{"formula": "NiCN₂ (nickel carbodiimide)", "sg": "#187", "expt.": "NiCN2 (P63/mmc): volume 9.98 Å³/atom (293 K, diffraction)", "xc": "PET-OMat-S (machine-learned potential)", "V/N [Å³ per atom]": 9.8}
{"formula": "2H-tin disulfide", "sg": "#164", "xc": "r2SCAN+D3(BJ)", "V/N [Å³ per atom]": 23.0}